[PBEsol] AuRh7 (space group Fm-3m), +2.4% uniaxial strain along [110]: electronic DOS in a window of about ±0.2 eV centered on the Fermi energy = 1.653 states/eV per atom, E_strain = 8.123 meV atom⁻¹, stress along the uniaxial loading direction (positive for tension) = 7.439 GPa
[MS-PBEl] TaIr2Al5 (space group I4/mmm), on the lattice of TaCo2Al5: electronic DOS in a window of about ±0.2 eV centered on the Fermi energy = 0.139 states/eV per atom
[r2SCAN] LiFe3C (space group Pm-3m): electronic DOS in a window of about ±0.2 eV centered on the Fermi energy = 0.784 states/eV per atom, degree of spin polarisation around E_F = -65.43 %, largest single-site spin moment (m_max) = 2.748 Bohr magnetons
[LDA] Co3Mn (space group P-6m2): electronic DOS in a window of about ±0.2 eV centered on the Fermi energy = 1.394 states/eV per atom, average v_F = 2.673 10⁵ m/s, degree of spin polarisation around E_F = 8.74 %, largest single-site spin moment (m_max) = 1.206 Bohr magnetons; vs lab value: Co0.75Mn0.25 (alloy, Fm-3m): ordered moment = 0.6 μB (for Co, average moment)
[PBEsol] Pd2Ni3In3 (space group P-62m): electronic DOS in a window of about ±0.2 eV centered on the Fermi energy = 0.485 states/eV per atom
[r2SCAN] Ta2Ni3 (space group P4/nmm), -1% biaxial strain in the (001) plane: electronic DOS in a window of about ±0.2 eV centered on the Fermi energy = 0.435 states/eV per atom, E_strain = 3.309 meV atom⁻¹, mean in-plane stress σ_∥ (positive = tensile) = -3.806 GPa
[HSE06] In2Fe2SbTe3 (space group Imm2): electronic DOS in a window of about ±0.2 eV centered on the Fermi energy = 0.225 states/eV per atom, degree of spin polarisation around E_F = 19.52 %, largest single-site spin moment (m_max) = 3.450 Bohr magnetons
[WC] Ni7Cu2 (space group C2/m): electronic DOS in a window of about ±0.2 eV centered on the Fermi energy = 1.510 states/eV per atom, degree of spin polarisation around E_F = -72.65 %, largest single-site spin moment (m_max) = 0.535 Bohr magnetons